Simulation summary

## LiOsCa2O6 (Fm-3m), at 12 GPa
PBEsol results
computed band gap Eg: 0.0 eV

## cubic PbTiO₃
PBE results
computed band gap Eg: 1.7 eV

## Cd2Zn (P63/mmc), at 6 GPa
r2SCAN results
computed band gap Eg: 0.0 eV

## B2 TiRu (Pm-3m), at 1.5 GPa
r2SCAN results
computed band gap Eg: 0.0 eV
observed: TiRu (B2, Pm-3m) at ambient pressure: band gap 0 eV (a metal, no gap)

## SnPb3 (P3m1)
LDA results
computed band gap Eg: 0.0 eV

## ordered NbSe₀.₂₅Te₁.₇₅ (Pm, #6)
r2SCAN results
computed band gap Eg: 0.0 eV

## ordered AlP₀.₅As₀.₅ (P3m1, #156), at the lattice parameters of Ga₂PAs
PBEsol results
computed band gap Eg: 1.6 eV

## Pb2TiSnO6 (Amm2), +2.4% shear strain between [010] and [001]
TPSS results
remark: doubtful: the cells may differ in a second way, such as a distortion that only some of them made, so their differences needn't come from the stated change
computed band gap Eg: 2.3 eV

## Ni₄Hg₃Sn₃ (P2/m, #10), (001) biaxial strain, ε = -0.75%
LDA results
computed band gap Eg: 0.0 eV

## SnSeO₄ (Pnma, #62)
HSE06@PBE results
computed band gap Eg: 4.1 eV

## CuInTe₂ (I4̄2d, #122)
r2SCAN results
computed band gap Eg: 0.3 eV
observed: band gap 0.95 eV

## WMoS3Se (P3m1), +1% biaxial strain in the (0001) plane
WC results
computed band gap Eg: 0.7 eV

## SrHF (F4̄3m, #216), +1.5% biaxial strain parallel to (001), zero out-of-plane strain
PBE results
computed band gap Eg: 4.5 eV

## CaMgBiF (P4/nmm, #129)
PBEsol results
computed band gap Eg: 0.6 eV

## Ca₂ZrTiO₆ (Amm2, #38)
PBE results
computed band gap Eg: 3.0 eV

## BaLi₂S₂ (P3̄m1, #164)
PBE0 results
computed band gap Eg: 4.5 eV